Computed values

Experimentally, unstrained Ni0.5Pt0.5 (alloy, Fm-3m) has an ordered moment of 0.28 μB (for Ni, magnetic diffuse neutron scattering).
Task: estimate the v2-sregTM result for L10 NiPt [P4/mmm, no. 123] (+4.5% shear strain between [001] and [100]).
Answer: density of states within about 0.2 eV of the Fermi energy 1.071 states/eV per atom, mean carrier speed at the Fermi energy 3.890 10⁵ m/s, spin polarization P close to the Fermi level -54.23 % and maximum local spin moment 0.794 μB

Task: estimate the DFT-PBEsol result for Li2Nb6O30Ti7 [P3, no. 143] (-4.5% uniaxial strain along [1-100], other dimensions held).
Answer: strain energy per atom 13.92 meV atom⁻¹ and uniaxial stress σ (positive in tension) -8.613 GPa

Q: What does DFT-PBEsol give for AlPd2Y [P63/mmc, no. 194]?
A: The calculated E_gap is 0.00 eV.

Task: estimate the PBEsol+DMFT result for Cr3VAl4 [P4/mmm].
Answer: largest paramagnetic-state d-shell local moment at long times 2.850 μB and max. instantaneous d moment 3.241 μB